First-principles data

With r²SCAN+SOC, we obtain for the neutral silicon self-interstitial in SrLaSi3 in Cmcm, orthorhombic (cell size N_atoms = 30) an average DOS within approximately ±0.4 eV of the Fermi level of 0.479 states/eV per atom. With r²SCAN, we obtain for the (001) facet of ZrVGe in I4/mmm, tetragonal (7.2 Å thick film) a workfunction of 3.00 eV. With r²SCAN, we obtain for MgTaRuIr in F-43m, cubic a calculated energy of the lowest unoccupied state relative to the highest occupied state of 0.081 eV. With vdW-DF3-opt2, we obtain for a neutral arsenic antisite on the aluminum site in ordered In0.75Al0.25As in I-42m, tetragonal (relative to the pure elements, supercell of 40 atoms) (remark: doubtful: it includes the strain energy of another functional's geometry) an energy of formation of 2.17 eV. Calculations on a neutral platinum antisite on the rhodium site (next to 3 Ga, 1 Pt and 8 Rh) in Rh6PtGa in C2/m, monoclinic (cell size N_atoms = 32) with r²SCAN yield an average outward displacement of the defect's nearest neighbors of 0.017 Å and a greatest distance moved by any host atom of 0.027 Å. With EAM (force field), we obtain for the (110) facet of Ti3MoNi2 in P4/mmm, tetragonal (8.7 Å thick film) a γ_surf of 1.68 J/m^2. Calculations on Zr3IrNi2Zn3 in P-62m with r²SCAN yield a volume of 15.9 Å³ per atom. Calculations on the (11-20) surface of Cu3Sn in P63/mmc (11.0 Å film) with r²SCAN yield a workfunction of 4.62 eV. Calculations on Y substituting for Ta in beta-TaNO in P21/c (1 in 8) with HSE06 yield a unit-cell edge length a of 5.113 Å, a lattice parameter b of 5.146 Å, a unit-cell parameter c of 5.111 Å, an average nearest-neighbor distance at the 7-coordinate dopant site of 2.321 Å and a change in average atomic volume of 4.562 %. Calculations on the (010) facet of B5PAs2Sb2 in Imm2, orthorhombic (6.9 Å thick film) with HISS yield a calculated min. direct gap of 1.573 eV. With GGA-PBEsol, we obtain for Li3AcBi2 in P-3m1, trigonal a volume of 25.1 Å³ per atom. Calculations on a zinc-on-aluminum substitution (site 2 of 3) in La2Ir3CuAl4 in C222, orthorhombic (on 1 of 12 sublattice sites) with GGA-PBEsol yield an energy of substitution of 0.87 eV. With PET-OMAD-S+D3(BJ) (machine-learned potential), we obtain for Zn5In2Se8 in I-4m2, tetragonal a formation energy of -0.55 eV/atom. With MS0, we obtain for the (100) facet of ScRuCoP2 in I-4m2, tetragonal (7.6 Å thick film) a workfunction of 4.40 eV. Calculations on Ti6C3O2 in C2/m, monoclinic with BLYP yield a formation energy of -1.70 eV/atom. With r²SCAN, we obtain for W2RuSe4 in P-1, triclinic a volume of 21.7 Å³ per atom. With r²SCAN+SOC, we obtain for a calcium-on-magnesium substitution (site 1 of 2) in Mg3HfZr12 in P4/mmm, tetragonal (on 1 of 6 sublattice sites) an average DOS within approximately ±0.4 eV of the Fermi level of 1.115 states/eV per atom. Calculations on AgTeI in C2/m with LDA yield a calculated min. direct gap of 0.429 eV. Calculations on Ba3SnN in Pm-3m, cubic with HSE06 yield an average DOS within approximately ±0.4 eV of the Fermi level of 1.059 states/eV per atom. With r²SCAN+D3(BJ), we obtain for a neutral molybdenum antisite on the titanium site (6-fold site) in Ti2Mo2S7Te in P3m1, trigonal (cell size N_atoms = 36) (remark: doubtful) a net magnetic moment of the simulation cell (spin only) of 3.545 Bohr magnetons and a highest spin magnetic moment among all atomic sites of 0.520 Bohr magnetons. With GGA-PBEsol, we obtain for a neutral vacant germanium site (site 3 of 3) in Ti4Pt4Ge3Si in R3m, rhombohedral (relative to the pure elements, supercell of 36 atoms) (remark: doubtful) an energy of formation of 4.30 eV. With HSE06, we obtain for the (100) facet of YMn2Ge2 in I4/mmm, tetragonal (3.9 Å thick film) a calculated bandgap of 0.00 eV. With GGA-PBEsol, we obtain for the (110) facet of Sc3Ru2Ir in P4/mmm, tetragonal (9.0 Å thick film) an average DOS within approximately ±0.2 eV of the Fermi level of 0.835 states/eV per atom. Calculations on FeRhNi2 in P4/mmm, tetragonal with GGA-PBEsol yield a unit-cell edge length a of 3.565 Å and a unit-cell parameter c of 3.638 Å. With r²SCAN, we obtain for a lead-on-aluminum substitution in double perovskite Sr2AlNbO6 (on 1 of 4 sublattice sites) an energy of substitution of 9.11 eV. Calculations on a neutral vacant nitrogen site (next to 3 Nb and 3 Ta) in ordered Ta0.6Nb0.4N in P-6m2, hexagonal (cell size N_atoms = 40) with r²SCAN+SOC yield an average DOS within approximately ±0.4 eV of the Fermi level of 0.166 states/eV per atom. Calculations on the (010) facet of Sr3Zn3Ga in P-1, triclinic (11.1 Å thick film) with rev-vdW-DF2 yield a workfunction of 2.47 eV. Calculations on Pb substituting for Sb in Pd5Cu2Sb in Fmmm (1 in 4) with r²SCAN yield an energy of substitution of 0.76 eV. Calculations on the (001) facet of SrAg2GeS4 in I222, orthorhombic (11.4 Å thick film) with GGA-PBEsol yield a calculated min. direct gap of 1.040 eV. With LC-ωPBE, we obtain for 3R-AgInO2 a calculated largest energy gap near the Fermi level of 7.099 eV and a calculated energy of the lowest unoccupied state relative to the highest occupied state of 7.099 eV. Experiment gives it an optical gap of 1.9 eV (optical onset). Calculations on the (001) facet of AlNbO4 in P2/c, monoclinic (7.3 Å thick film) with r²SCAN yield a γ_surf of 1.62 J/m^2. With r²SCAN+SOC, we obtain for Sb substituting for Sn (8-fold site) in Ni6Cu4Sn3Bi in Cm (1 in 9) (remark: doubtful: the cells may differ in a second way, such as a distortion that only some of them made, so their differences needn't come from the stated change) an average DOS within approximately ±0.4 eV of the Fermi level of 0.539 states/eV per atom.